{"formula": "FeCo3Ni", "sg": "Cm", "case": "(001) in-plane biaxial strain of -1.5%", "xc": "EAM (force field)", "strain energy [meV/atom]": 3.123, "⟨σ_∥⟩ (tension positive) [GPa]": -3.223}
{"formula": "TiMoGeSi3", "sg": "C2", "case": "-2.25% biaxial strain in the (001) plane, other dimensions held", "xc": "PBEsol", "mean nearest-neighbor separation [Å]": 2.508, "distance from germanium to the closest atom in its first coordination shell [Å]": 2.500, "distance from germanium to the furthest atom in its first coordination sphere [Å]": 2.719}
{"formula": "K2Na2OI2", "sg": "I4/mmm", "case": "+3.6% biaxial strain in (001), no Poisson relaxation", "xc": "r2SCAN+D3(BJ)", "calculated band gap [eV]": 1.93}
{"formula": "SnGeSi2O8", "sg": "Immm", "case": "12 GPa", "xc": "HSE06@PBE", "calculated E_g^dir [eV]": 5.027}
{"formula": "Cu2InAlO4", "sg": "P2/m", "xc": "revPBE", "remark": "doubtful: it includes the strain energy of another functional's geometry", "E_f [eV/atom]": -1.36}
{"formula": "TaNbSb2O10", "sg": "Pm", "case": "(001) in-plane biaxial strain of +2.4%", "xc": "PET-MAD-S 1.6 (machine-learned potential)", "strain energy [meV/atom]": 17.97, "⟨σ_∥⟩ (tension positive) [GPa]": 8.725}
{"formula": "Ta2WSi6", "sg": "C222", "xc": "PBEsol", "density of states within about 0.2 eV of the Fermi energy [states/eV per atom]": 0.298}
{"formula": "GaAlN2", "sg": "R3m", "xc": "PBE", "wavenumber of the lowest-lying optical phonon at the Brillouin zone centre (negative if imaginary) [cm⁻¹]": 176.8}
{"formula": "Pb2HfTiO6", "sg": "P4mm", "xc": "r²SCAN", "atomic volume [Å^3/atom]": 13.4}
{"formula": "SnSi2GeS8", "sg": "P2", "xc": "PBEsol", "remark": "doubtful", "effective mass of electrons [mₑ]": 0.51}
{"formula": "AgSb2Au", "sg": "Cmmm", "xc": "LDA", "density of states within about 0.2 eV of the Fermi energy [states/eV per atom]": 0.387, "average band velocity magnitude at E_F [10⁵ m/s]": 12.31}
{"formula": "CuNi2O3", "sg": "C2/m", "case": "-2.4% [001] uniaxial strain", "xc": "PBE", "calculated band gap [eV]": 0.00}
{"formula": "Li2Fe3TeO8", "sg": "P6_3mc", "xc": "r²SCAN", "max. atomic spin moment m_s [μ_B]": 4.034}
{"formula": "Zr3Si3N8", "sg": "R3", "xc": "PBEsol", "remark": "doubtful: it includes the strain energy of another functional's geometry", "E_f [eV/atom]": -1.42}
{"formula": "Cd3SnTe4", "sg": "P4/mmm", "xc": "PBE", "atomic volume [Å^3/atom]": 29.7}
{"formula": "cubic CsPbBr3", "xc": "r2SCAN+D3(BJ)", "atomic volume [Å^3/atom]": 41.0, "lab value": "volume = 40.45 Å³/atom (diffraction)"}